formula; symmetry; functional; remark; result; measured
rocksalt strontium telluride; #225; LAK; -; calculated bandgap 2.35 eV; smallest direct gap = 3.6 eV (optical spectroscopy)
scheelite-type barium molybdate; -; LAK; -; formation energy from the elements -2.85 eV atom⁻¹; formation enthalpy = -373.8 kcal/mol (298 K)
delafossite copper aluminum oxide; #166; r2SCANh; -; calculated direct band gap 3.67 eV; -
SnF4 (tin(IV) fluoride); #139; B3LYP; -; "lattice parameter a 4.122 Å; unit-cell edge length c 8.511 Å"; a = 4.048, c = 7.93 Å (SnF4 type)
K2Te; Fm-3m; PBE+D3; -; lattice parameter a 8.081 Å; a = 8.168 Å (antifluorite)
Cd2Re2O7; Fd-3m; DFT-PBE; -; formation energy from the elements -1.34 eV atom⁻¹; -
DyVO4 (dysprosium vanadate); #141; optB88-vdW; -; formation energy from the elements -3.31 eV atom⁻¹; -
ilmenite cobalt titanate; -; HSEsol; of the electrons alone, at long wavelengths; "n 2.30; birefringence δ 0.166"; -